DFT results

Calculations on trigonal KCsI<sub>2</sub> (space group P-3m1, trigonal) with PBE yield an electron band mass of 0.35 m₀. With rVV10, we obtain for WTe2 (space group R3m) a formation energy of 0.03 eV per atom. As measured, WTe2 (Pmn21) has a formation enthalpy of -38 kJ/mol (single crystal, 298.15 K, fluorine combustion calorimetry). With r²SCAN, we obtain for a free-standing 2D crystal of BiSnSbSe<sub>4</sub> (remark: doubtful) a conduction band minimum below the vacuum level of 4.94 eV. Calculations on tetragonal nickel selenide (space group P4<sub>2</sub>/mmc, tetragonal) (+3% uniaxial strain along [001]) with PBEsol yield a lowest optical-branch frequency at the BZ center (negative for an imaginary mode) of 121.3 1/cm. With PBEsol, we obtain for cubic vanadium disulfide (space group Pa-3, cubic) a net spin moment of 0.46 μ_B/atom. With PBE+D3, we obtain for monoclinic Ga<sub>5</sub>InSe<sub>4</sub>S<sub>2</sub> (space group Cm, monoclinic) (+2.4% biaxial strain in the (100) plane) a hole effective mass m<sub>h</sub>* harmonically averaged over directions of 0.231 m₀. Calculations on Ba2H3NO6 (space group P-62m) with PBE yield a formation energy of -1.57 eV per atom. Calculations on orthorhombic In<sub>4</sub>P<sub>3</sub>As (space group Amm2, orthorhombic) (-2% uniaxial strain along [001]) with PBEsol yield a calculated band gap of 0.24 eV. With LDA, we obtain for BC8 carbon an energy relative to the R-3 phase of -127.7 meV/atom. Calculations on tetragonal CoCuYP<sub>2</sub> (space group I-4m2, tetragonal) (-1.5% uniaxial strain along [001]) with PW91 yield a density of states N(E) averaged over approximately E<sub>F</sub> ± 0.2 eV of 0.346 states/eV per atom. Calculations on trigonal Hg<sub>4</sub>S<sub>2</sub>SeTe (space group P3m1, trigonal) with Stillinger-Weber (force field) yield a B<sub>0</sub> of 55 GPa. With PBE+U, we obtain for orthorhombic ZrFeRbF<sub>7</sub> (space group Cmcm, orthorhombic) a largest single-site spin moment (m<sub>max</sub>) of 3.800 μ_B. Calculations on 3C-silicon carbide (space group F-43m, cubic) (+3% biaxial strain in the (001) plane) with PBEsol (remark: without LO-TO splitting) yield a maximum zone-center phonon frequency (no LO-TO splitting) of 753 1/cm. Experimentally, unstrained SiC (3C (zinc blende), F-43m) has a highest zone-centre phonon of 797.5 cm⁻¹ (292 K, FTIR reflectance). Calculations on CsPbI3 (space group Pm-3m) (on the lattice of CsPbBr3) with PBEsol yield a G<sub>Hill</sub> of 12.28 GPa, an E<sub>VRH</sub> of 33.37 GPa, an elastic stiffness constant C<sub>11</sub> of 95.95 GPa, an elastic stiffness constant C<sub>12</sub> of 11.27 GPa and an elastic stiffness constant C<sub>44</sub> of 3.49 GPa. With PBE, we obtain for a free-standing 2D crystal of SnHfS<sub>4</sub> a mean NN distance of 2.562 angstrom, a vertical distance between the top and bottom atoms of 2.927 angstrom, an a-axis lattice constant of 3.659 angstrom, a lattice parameter b of 6.432 angstrom and an average Hf-site bond length (6 nearest neighbors) of 2.568 angstrom. Calculations on hexagonal Co<sub>2</sub>Br<sub>3</sub>I (space group P-6m2, hexagonal) with LDA yield a net spin moment of 0.45 μ_B/atom. With r²SCAN, we obtain for monoclinic Ge<sub>4</sub>S<sub>3</sub>Se<sub>5</sub> (space group C2, monoclinic) (+2% biaxial strain in the (001) plane) a calculated band gap of 2.13 eV. Calculations on orthorhombic ZrAg<sub>2</sub>SrS<sub>4</sub> (space group Cmm2, orthorhombic) with r²SCAN yield a hole effective mass m<sub>h</sub>* harmonically averaged over directions of 0.803 m₀, a G<sub>Hill</sub> of 25.28 GPa and an E<sub>VRH</sub> of 66.02 GPa. With rev-vdW-DF2, we obtain for tetragonal V<sub>2</sub>OTeI<sub>2</sub> (space group P4mm, tetragonal) (at 2 GPa) a density of states N(E) averaged over approximately E<sub>F</sub> ± 0.2 eV of 0.793 states/eV per atom. With PBE, we obtain for CdZnSnO4 (space group Pmma) (+0.8% biaxial strain in the (001) plane) an electron band mass of 0.15 m₀. With r²SCAN, we obtain for hcp technetium (space group P6<sub>3</sub>/mmc, hexagonal) (+1.2% uniaxial strain along [1-100]) a density of states N(E) averaged over approximately E<sub>F</sub> ± 0.2 eV of 0.958 states/eV per atom, a mean Fermi velocity ⟨v<sub>F</sub>⟩ of 5.140 10⁵ m/s, an E<sub>strained</sub> − E<sub>unstrained</sub> of 1.938 meV/atom and a uniaxial stress (tension positive) of 4.047 GPa. With PET-OMat-S (machine-learned potential), we obtain for VTaNbC3 (space group C2/m) (C2/m order with 56% unlike pairs) a formation energy of -0.52 eV per atom. Calculations on A15 PtNb<sub>3</sub> (space group Pm-3n, cubic) (-1% biaxial strain in the (001) plane) with r²SCAN yield a calculated band gap of 0.00 eV. Experiment gives unstrained PtNb3 (A15, Pm-3n) a band gap of 0 eV (a metal, no gap). Calculations on hexagonal AgCs<sub>5</sub>Te<sub>3</sub> (space group P-62m, hexagonal) with PBE yield a formation energy of -0.83 eV per atom.